ordered In0.2Al0.8P [I-4] | r²SCAN | volume: 21 Å³ per atom
Nb2MoZn [P4/mmm] | AM05 | volume: 16 Å³ per atom
Ti2VIr2CuGa2 [P-4m2] | HISS | volume: 14 Å³ per atom
Rh2ZnGa [P4/mmm] | BEEF-vdW | volume: 14 Å³ per atom
Ba2BiTaO6 [R-3], at 15 GPa | PET-MAD-S 1.6 (machine-learned potential) | volume: 14 Å³ per atom
La3SnO [Imm2] | BLYP | volume: 30 Å³ per atom
ordered Ta3Mo0.5W1.5 [Amm2] | SG4 | volume: 17 Å³ per atom
TlInCd2F4Cl2 [I4mm], at 2 GPa | GGA-PBEsol | volume: 20 Å³ per atom
LiCaScF6 [P3] | r²SCAN | volume: 11 Å³ per atom
ordered Sc0.25Ga0.25Al0.5N [Pm], -0.5% biaxial strain in the (100) plane | GGA-PBEsol | volume: 11 Å³ per atom
HP-Bi2O3 | r²SCAN | volume: 16 Å³ per atom; vs lab value: Bi2O3 (P-421c): volume 16.88 Å³/atom (diffraction)
MgSnO3 [Cmcm] | PET-OMAD-S (machine-learned potential) | volume: 11 Å³ per atom
CaZrIr2 [P4/mmm] | r²SCAN | volume: 19 Å³ per atom
Ca3Ru2Au [P4/mmm] | HSE (remark: doubtful) | volume: 23 Å³ per atom
ordered YSn0.5Ge0.5 [Pm] | HSE | volume: 25 Å³ per atom
Nb3Rh [Pm-3n], -1% biaxial strain in the (111) plane | r²SCAN | volume: 17 Å³ per atom; vs lab value: unstrained Nb3Rh (Pm-3n): volume 16.73 Å³/atom (diffraction)